Computed values

tetragonal CoNiSi4 [P4/mmm] was studied in DFT-LDA, where its volume equals 12.3 Å^3/atom.
monoclinic SnPbGe2Si16 [Pm] was studied in DFT (PBE), where its volume equals 22.2 Å^3/atom.
Within DFT (PBEsol), a Li atom occupying an Ag lattice site (LiAg) in γ-CuTi-type TiAg (sublattice concentration 1/16) is found to have a substitution energy E_sub of -0.02 eV.
Within DFT (PBEsol), the (110) surface of CsKSiF6 [F-43m] (9.1 Å film) is found to have a specific surface energy of 0.14 J/m^2.
A neutral Ru antisite on the Te site (RuTe) in cubic ruthenium ditelluride (24-atom cell, Te-rich growth conditions) was studied in MACE-MPA-0 (machine-learned potential), where its formation energy equals 4.80 eV.
A (111) slab of cubic carbon [Fd-3m] (H-capped slab of thickness 4.1 Å) was studied in rSCAN, where its ionization potential (IP) equals 4.24 eV.
Within DFT (PBE), Si substituting for Sb in CrSb2 [Pnnm] (1 in 16) (remark: not the ground state) is found to have a substitution energy E_sub of 0.63 eV.
Neutral interstitial S (S_i) in trigonal ordered SnS1.5Se0.5 [P3m1] (36 atoms per supercell) was studied in PBE+D3(BJ), where its largest displacement of a host atom equals 1.123 Å.
An Au atom occupying a Ni lattice site (AuNi) in B20 nickel monosilicide [P2_13] (25% Au doping) was studied in r2SCAN meta-GGA, where its average DOS within approximately ±0.4 eV of the Fermi level equals 0.359 states/eV per atom.
Within DFT (PBE), a (11-20) slab of rhombohedral ordered Mg0.5Cd0.5S [R-3m] (15.2 Å thick film) is found to have a conduction band minimum below the vacuum level of 4.29 eV.
Within MACE-MPA-0 (machine-learned potential), rhombohedral ScInO3 [R-3] is found to have a volume of 12.6 Å^3/atom.
A Ge atom occupying a Sb lattice site (GeSb) in famatinite Cu3SbS4 (sublattice concentration 1/4) was studied in r2SCAN meta-GGA, where its a equals 5.332 Å, its c-axis length equals 10.68 Å, its mean distance between the dopant and its 4 nearest neighbours equals 2.266 Å and its relative change in mean atomic volume equals -1.989 %.
Within vdW-DF-cx, a sheet of rhombohedral boron nitride (1-layer) is found to have an ionization potential (IP) of 6.02 eV.
Within HSE06 hybrid DFT, zinc-blende boron phosphide is found to have a theoretical largest energy gap near the Fermi level of 1.972 eV and a theoretical E_gap (HOMO-LUMO) of 1.972 eV. In the lab, it shows a band gap of 2.0 eV (adamantine, 300 K).
Within BLYP, tetragonal Ba2SrCaTi4O12 [I4/mmm] (remark: doubtful) is found to have an effective mass of electrons of 0.64 m0.
Within DFT (PBEsol), a (001) slab of orthorhombic HfPdSi [Pnma] (7.5 Å thick film) is found to have a specific surface energy of 2.61 J/m^2.
A sheet of Sn4SO3 was studied in HSE06 hybrid DFT (remark: doubtful: it includes the strain energy of another functional's geometry), where its mixing enthalpy ΔH_mix with respect to SnO and SnS in the same 2D structure equals 104.3 meV/atom.
Ag4WO4 [I4/mmm] was studied in DFT (PBE), where its volume equals 14.7 Å^3/atom.
Within DFT (PBE), spinel magnesium indium sulfide is found to have an a of 10.89 Å, a mass density of 3.930 g cm⁻³, an average nearest-neighbor distance of 2.537 Å and an average nearest-neighbor distance around In (CN = 6) of 2.648 Å. Experimentally, MgIn2S4 (Fd-3m) has a = 10.687 Å (spinel) and a density of 4.132 g/cm³ (spinel, X-ray density).
The (100) surface of TiSi [Cmmm] (3.6 Å film) was studied in RPBE, where its work function φ equals 3.60 eV.
Within DFT (PBEsol), a (100) slab of tetragonal AgO4I [I-42m] (5.2 Å thick film) is found to have an average nearest-neighbor distance of 1.886 Å, a height difference between the highest and lowest nuclei in the film of 4.634 Å and a closest atom–atom distance of 1.801 Å.
Within HSE06@PBE, hexagonal ordered GaTe0.5Se0.5 [P6_3mc] is found to have a theoretical largest energy gap near the Fermi level of 1.073 eV and a theoretical E_gap (HOMO-LUMO) of 1.073 eV. When GaTe0.5Se0.5 (alloy, monoclinic, C2/m) is measured, the band gap is 1.8 eV (nanostructure, photoluminescence).
Within r2SCAN meta-GGA, the (001) surface of Cu [Fm-3m] (8.9 Å film) is found to have a work function φ of 4.46 eV. In the lab, it shows a work function of 4.6 eV (single crystal, (001) face).
Within DFT (PBEsol), HfWO5 [Pmc21] (remark: doubtful) is found to have a c-axis length of 11.45 Å.